Computed values

LDA run on Re1 S1 Te1 (space group P-6m2) (remark: doubtful: it includes the strain energy of another functional's geometry) finished: enthalpy of formation = -0.1 eV atom⁻¹
r²SCAN+D3(BJ) run on diaspore-type ScHO2 finished: enthalpy of formation = -2.9 eV atom⁻¹; vs measured: ScHO2 (orthorhombic): formation enthalpy = -1093.3 kJ/mol (298 K)
SevenNet-0 (machine-learned potential) run on ordered Hf0.625Zr0.375Si (space group C2) finished: enthalpy of formation = -0.9 eV atom⁻¹
LDA run on HfO2 (space group Pca21) finished: enthalpy of formation = -4.0 eV atom⁻¹; vs measured: HfO2 (P21/c): formation enthalpy = -1145 kJ/mol (298 K, Barin thermochemical tables)
PBEsol run on Al1 In7 N3 Sb5 (space group P3m1) finished: enthalpy of formation = 0.2 eV atom⁻¹
PBEsol run on Ag2 Ge1 Mn1 Te4 (space group I-42m) (remark: not the ground state) finished: enthalpy of formation = 0.2 eV atom⁻¹
r2SCAN run on HfPt3Si4 (space group Pm) finished: enthalpy of formation = -0.6 eV atom⁻¹
PBE run on Sr2FeNbO6 (space group P4/mmm) (remark: not the ground state) finished: enthalpy of formation = -2.5 eV atom⁻¹
vdW-DF2 run on Cd1 Hf1 O3 (space group R3c) finished: enthalpy of formation = -2.8 eV atom⁻¹
PBEsol run on Ag2 Se1 (space group Cmce) finished: enthalpy of formation = 0.0 eV atom⁻¹; vs measured: Ag2 Se1 (P212121): formation enthalpy = -37.67 kJ/mol
PBE run on Pb3Si (space group P-4m2) finished: enthalpy of formation = 0.4 eV atom⁻¹
PET-OMat-S (machine-learned potential) run on Ga5 In5 La2 Ni1 (space group I-4m2) finished: enthalpy of formation = -0.3 eV atom⁻¹